{"compound": "Sr4VNbO8 (strontium vanadium niobium oxide)", "space_group": "Cmmm", "method": "PBE+U", "lattice constant a [Å]": 5.692, "lattice constant b [Å]": 12.71, "lattice constant c [Å]": 5.652}
{"compound": "GeNbCSn", "space_group": "P3m1", "method": "DFT (PBEsol)", "volume [Å³/atom]": 18.1}
{"compound": "Ag2InGaTe4 (silver indium gallium telluride)", "space_group": "Fmm2", "method": "DFT (PBE)", "calculated band gap [eV]": 0.00, "experiment": "AgGa0.5In0.5Te2 (alloy, I-42d): band gap = 1.14 eV (film, optical absorption)"}
{"compound": "fluorite-type PtAl2", "space_group": "Fm-3m", "system": "+2% biaxial strain in the (001) plane, other dimensions held", "method": "RPBE", "remark": "without LO-TO splitting", "top optical phonon [cm-1]": 271}
{"compound": "KLiTa2O6", "space_group": "R3", "system": "-1.5% biaxial strain in the (0001) plane", "method": "HSE06 hybrid DFT", "calculated band gap [eV]": 4.48}
{"compound": "IrCo3GeSi3", "space_group": "R3", "system": "at 2.5 GPa", "method": "PET-OMat-S (machine-learned potential)", "lowest optical phonon at the zone centre (negative if imaginary) [cm⁻¹]": 113.1}
{"compound": "wurtzite InN", "space_group": "P63mc", "system": "-1.5% uniaxial strain along [0001], other dimensions held", "method": "GFN1-xTB (tight binding)", "lowest optical phonon at the zone centre (negative if imaginary) [cm⁻¹]": 66.59}
{"compound": "Sn5SSe4", "space_group": "R-3m", "system": "+0.5% biaxial strain parallel to (0001)", "method": "DFT-LDA", "volume [Å³/atom]": 25.2}